DFT results

NiCuAl (P3m1, No. 156), (112̄0) facet, 6.7 Å thick film
functional: PBEsol
electronic DOS in a window of about ±0.2 eV centered on the Fermi energy: 0.642 states/eV per atom

CdI2-type iron dibromide, 2D sheet, 1-layer
functional: PBE
E_vac − EF: 5.10 eV

ordered Si₀.₅Sn₀.₅ (P1, No. 1), B_Si defect (site 4 of 4), site fraction 1/16
functional: rVV10
electronic DOS in a window of about ±0.4 eV centered on the Fermi energy: 0.128 states/eV per atom

SnGe₂ (P3̄m1, No. 164), (101̄1) facet, 7.0 Å thick hydrogen-passivated film
functional: PBE
electronic DOS in a window of about ±0.2 eV centered on the Fermi energy: 0.044 states/eV per atom

Ti₂OSSe (P6̄m2, No. 187), neutral Va_S defect (6-fold site), 30-atom host supercell
functional: rev-vdW-DF2
electronic DOS in a window of about ±0.4 eV centered on the Fermi energy: 0.731 states/eV per atom

Pb₃GeTeSe₃ (Cm, No. 8)
functional: r2SCAN+rVV10+SOC
calculated energy gap between occupied and unoccupied states: 0.045 eV

CsCl-type LaZn (Pm-3m), In substituting for Zn, 1 in 16
functional: LDA
electronic DOS in a window of about ±0.4 eV centered on the Fermi energy: 0.985 states/eV per atom

Si5C3 (Pm), neutral Si vacancy (site 3 of 5), 32-atom cell, Si-rich
functional: PET-OMAD-S (machine-learned potential)
formation energy E_f: 0.12 eV

tetragonal rutile tin(IV) oxide, (110) facet, 13.5 Å thick film
functional: HSE06@PBE
CBM depth below vacuum: 6.43 eV
experimental value: SnO2 (P42/mnm): electron affinity 4.5 eV

LaSi₂TaO₈ (I4̄m2, No. 119), (100) facet, 6.9 Å thick film
functional: HSE06@PBE
calculated smallest direct gap: 5.218 eV

W2S3Se (Pm), sheet, 1 layer
functional: rev-vdW-DF2
remark: doubtful
CBM depth below vacuum: 3.47 eV

B2 YIn (Pm-3m)
functional: r2SCAN
mean atomic volume: 26.5 A^3/atom
experimental value: volume 27.65 Å³/atom (diffraction)

TaVC₂ (P4/mmm, No. 123), (110) facet, 10.8 Å thick film
functional: PBEsol
electronic DOS in a window of about ±0.2 eV centered on the Fermi energy: 0.518 states/eV per atom

Heusler LiPd₂Ga, neutral Va_Ga defect, 32-atom host supercell
functional: AM05
remark: doubtful
electronic DOS in a window of about ±0.4 eV centered on the Fermi energy: 0.295 states/eV per atom

wurtzite indium monoarsenide, (112̄0) facet, 6.4 Å thick film
functional: PBE
remark: doubtful: it includes the strain energy of another functional's geometry
specific surface energy: 0.41 J m⁻²
experimental value: InAs (F-43m): surface energy 0.43 J/m² (single crystal, (110) face, indentation)

CsNiCl3 (P63/mmc)
functional: PBE
a-axis length: 7.363 Å
c-axis length: 6.013 Å
theoretical density: 3.505 g/cm3
mean distance to the closest neighbouring atom: 2.673 Å
avg. distance from Ni to its 6 NNs: 2.419 Å
experimental value: a = 7.17, c = 5.94 Å (BaNiO3 type)

In₂GaP₃ (I4̄m2, No. 119), (100) facet, 6.1 Å thick film
functional: PBE
CBM depth below vacuum: 4.67 eV

sellaite (magnesium difluoride), (001) facet, 10.8 Å thick film
functional: TPSS
remark: doubtful: it includes the strain energy of another functional's geometry
specific surface energy: 0.95 J m⁻²

CuPt-ordered GaP₀.₅As₀.₅, (112̄0) facet, 7.8 Å thick film
functional: PBEsol+D3(BJ)
ionization potential (IP): 5.06 eV

1T-PtSSe, 2D sheet, 3 ML
functional: PBE+D3(BJ)
cleavage energy Ecl: 0.74 J m⁻²

In3PAsSb (Imm2), (100) surface, 6.5 Å film
functional: r2SCAN
ionization potential (IP): 4.87 eV

anatase-type zirconium(IV) oxide, (110) facet, 7.1 Å thick film
functional: PW91
CBM depth below vacuum: 2.73 eV
experimental value: ZrO2 (phase not stated): electron affinity 2.4 eV

In₂NSb (R3m, No. 160), (112̄0) facet, 7.8 Å thick film
functional: PBEsol
calculated bandgap: 0.00 eV

TaNbO5 (Pmc21), neutral Nb-on-Ta antisite, 28-atom cell
functional: HSE06@PBE
calculated maximum bandgap in the neighbourhood of the Fermi energy: 4.498 eV
calculated energy gap between occupied and unoccupied states: 4.498 eV